Calculated properties

Compound & Space group & Case & Functional & Remark & Result & measured \\
\hline
RuV$_{2}$TiO$_{6}$ & #146 & - & PBEsol & - & mean atomic volume 9.9 Å^3/atom & - \\
ZnSiN$_{2}$ & #156 & - & PET-OMat-S (machine-learned potential) & - & bulk modulus K 162 GPa & - \\
Sr2TiSnO6 & P4/mmm & P4/mmm order with 67% unlike pairs & r2SCAN0 & - & theoretical bandgap energy 5.62 eV & - \\
MoWTe$_{4}$ & #187 & - & rev-vdW-DF2 & - & mean atomic volume 25.4 Å^3/atom & - \\
Ni$_{5}$Co$_{12}$Eu$_{2}$ & #166 & - & PBE+U & - & formation energy 0.06 eV atom⁻¹ & - \\
L12 MgAg3 & Pm-3m & +1% biaxial strain in the (001) plane & PBEsol & - & theoretical bandgap energy 0.00 eV & - \\
SnSiO4 & Cmmm & - & PBE & without LO-TO splitting & highest phonon wavenumber at q = 0 (without LO–TO splitting) 789 cm⁻¹ & - \\
AlAgK$_{2}$Cl$_{6}$ & #225 & - & PET-OMAD-S (machine-learned potential) & - & G$_{VRH}$ 10.98 GPa; aggregate Young's modulus Y (VRH) 29.73 GPa; c$_{11}$ 53.34 GPa; c$_{12}$ 24.07 GPa; c$_{44}$ 9.05 GPa; ν (Hill average) 0.353 & - \\
GaInSSe & - & 2D slab, in-plane ε$_{xx}$ = ε$_{yy}$ = +0.75% & PBE & without LO-TO splitting & highest phonon wavenumber at q = 0 (without LO–TO splitting) 297 cm⁻¹ & - \\
15R-SiC & - & biaxially strained by +1.2% in the (0001) plane & LDA & - & average electron effective mass 0.34 mₑ & unstrained SiC (15R, R3m): electron mass 1 m_e \\
SnTe$_{2}$ & #227 & biaxially strained by -3% in the (001) plane & r2SCAN & - & electronic density of states near the Fermi level (within about 0.4 eV) 0.535 states/eV per atom & - \\
CoMnB$_{8}$ & #10 & - & PW91 & - & total magnetic moment per atom 0.10 μB per atom & - \\
FeNiO2 & C2/m & -1% uniaxial strain along [010] & SevenNet-l3i5 (machine-learned potential) & doubtful: it relaxed to a cell whose proportions differ from the given one's by over 8% & elastic strain energy 0.530 meV atom⁻¹; uniaxial stress (+ tensile, − compressive) -1.684 GPa & - \\
Hf$_{2}$In$_{2}$O$_{7}$ & #227 & at 6 GPa & r2SCAN & - & mean atomic volume 12.1 Å^3/atom & - \\
VTaO$_{5}$ & #31 & biaxially strained by +1.6% in the (010) plane & WC & - & mean atomic volume 13.1 Å^3/atom & unstrained VTaO5 (Pnma): volume 16.19 Å³/atom (diffraction) \\
Ga$_{2}$In$_{2}$P$_{3}$As & #6 & - & r2SCAN+D3(BJ) & - & theoretical min. direct gap 0.689 eV & - \\